At the HSE06 hybrid DFT level, AgGaGeSe4 [I-4] shows a calculated direct band gap of 2.20 eV. As measured, Ag0.5Ga0.5Ge0.5Se2 (alloy, I-42d) has a band gap of 2.01 eV (UV-Vis diffuse reflectance).

At the r2SCAN meta-GGA level, β-zinc orthoarsenite shows a bulk modulus of 33 GPa.

At the r²SCAN+rVV10 level, the (001) surface of Se4SiZn2 [I-4] shows a γ_surf of 0.6 J m⁻².

At the r²SCAN+U level, Ba4FeO8Ta [Cmmm] shows a V/N of 16 Å³ per atom.

According to Boltzmann equation in r²SCAN, Ga2SrTe4 [Cccm] has a relative coherence contribution to the lattice thermal conductivity at 300 K (BTE, r2SCAN) of 5.26 %, a r2SCAN Boltzmann-transport lattice thermal conductivity anisotropy (highest/lowest direction) at 300 K of 2.08, a 300 K lattice thermal conductivity (LTC) in the lowest-κ direction from r2SCAN Boltzmann transport calculations of 1.13 W/m-K, an average phonon linewidth-to-frequency ratio at 300 K from the Boltzmann transport equation with r2SCAN of 1.58 %, a lattice thermal conductivity (κxx + κyy + κzz)/3 at 300 K (r2SCAN, BTE) of 1.54 W/m-K and an isotropically averaged lattice contribution to the thermal conductivity for a crystallite size of 20 nm at 300 K (DFT, r2SCAN) of 0.775 W/m-K.

According to time-dependent r²SCAN, Bi3FeO7 [P21] has a main EELS peak energy (TDDFT) of 21.0 eV.

At the r²SCANh level, chalcopyrite cadmium tin diphosphide shows a total magnetic moment per atom of 0.0 μB per atom.

At the HSE06+D3 level, stannic selenide [P21/c] shows a V/N of 30 Å³ per atom. When SnSe2 (P-3m1) is measured, the volume is 25.64 Å³/atom (diffraction).

At the DFT (PBEsol) level, C3SiV6 [P21/m] shows a bulk modulus of 248 GPa.

According to r2SCAN meta-GGA, the (001) surface of Te4TlY5 [I4/m] has a work function Φ of 3.1 eV.

According to r2SCAN meta-GGA, the (11-22) surface of CGe3Y5 [P63/mcm] has a work function Φ of 3.5 eV.

According to r2SCAN meta-GGA, the (110) surface of TiMoTc2 [Fm-3m] has a work function Φ of 4.6 eV.

At the r²SCAN+rVV10 level, AuBi4Rh [P4/mmm] shows an imaginary part of the interband dielectric function averaged over 800–2500 nm of 44.1, a volume-normalized absorption cross-section of a small spherical particle in water, averaged over λ = 700–1350 nm of 4.93 μm² per μm³ and a volume-normalized absorption cross-section of a small spherical particle in water, averaged over λ = 400–700 nm of 13.1 μm² per μm³.

At the Meep, on r²SCAN level, CoMn2 [I4/mmm] shows a wire-grid PER at 365 nm of 37.4 dB and a transmission of the wire grid at 365 nm of 67 %.

According to a photodiode's simulation (drift-diffusion, with HSE06's gap and AMSET on r²SCAN's bands), AgBiP2Se6 [R-3] has a photodetector bandwidth of 0.42 GHz, a η × f_3dB of 0.42 GHz, a photodiode saturation current density of 34.0 A/cm² and a QE at 355 nm of 100 %.

According to Boltzmann equation in r²SCAN+rVV10, rock-salt MgS [Fm-3m] has a relative coherence contribution to the lattice thermal conductivity at 300 K (BTE, r2SCAN) of 0.98 %, a r2SCAN Boltzmann-transport lattice thermal conductivity anisotropy (highest/lowest direction) at 300 K of 1.00, a 300 K lattice thermal conductivity (LTC) in the lowest-κ direction from r2SCAN Boltzmann transport calculations of 19.05 W/m-K, an average phonon linewidth-to-frequency ratio at 300 K from the Boltzmann transport equation with r2SCAN of 1.21 % and an average κ_lat (r2SCAN+vdW, 300 K) of 19.1 W/m-K.

According to Boltzmann equation in PET-MAD, on a structure that the potential relaxed and DFT didn't, AgGaSe4Zn2 [I-42m] (temperature: 300) has a mean lattice thermal conductivity κL at 300 K (BTE, machine learning potential) of 3.07 W/m-K, a κL along the highest-κL direction (BTE, MLIP, 300 K) of 3.19 W/m-K, a min. principal κL (300 K, BTE, MLIP) of 2.82 W/m-K, an anisotropy factor κ_lat(max)/κ_lat(min) at T = 300 K from the BTE with MLIP force constants of 1.13, an isotropic average of κl at 300 K in the absence of isotopic disorder (MLFF-based Boltzmann transport calculation) of 3.10 W/m-K and a mean relative phonon linewidth at 300 K (BTE, machine-learning potential) of 2.19 %.

At the HSE06 hybrid DFT level, As2Be [I4122] shows a calculated direct band gap of 1.54 eV.

According to HSE06 hybrid DFT, BiP4Y5 [R-3m] has a calculated E_gap of 0.0 eV.

At the HSE06 hybrid DFT level, AlCdSSb [R3m] shows a calculated direct band gap of 1.05 eV.

At the r2SCAN meta-GGA level, Ni6SnZn [Fm-3m] shows a density ρ of 9.39 g cm⁻³, a ΔE vs. competing phases of 34 meV atom⁻¹ and a DOS at EF of 0.58 per eV per atom.

At the r2SCAN meta-GGA level, CuLaPtSn2 [P21/m] shows a r2SCAN logarithmically averaged phonon energy ħω_log of 9.0 meV, a defect-free London length λL with the r2SCAN functional of 48 nm, a coherence length ξ of the defect-free superconductor calculated with the r2SCAN functional of 1507 nm and a λ⟨ω²⟩ (r2SCAN) of 63 meV².

At the r2SCAN meta-GGA level, CuZn2GaS4 [I-4] shows a calculated E_gap of 1.6 eV.

At the r2SCAN meta-GGA level, NiZnAl4 [P4/mmm] shows a formation energy from the elements of -0.3 eV per atom.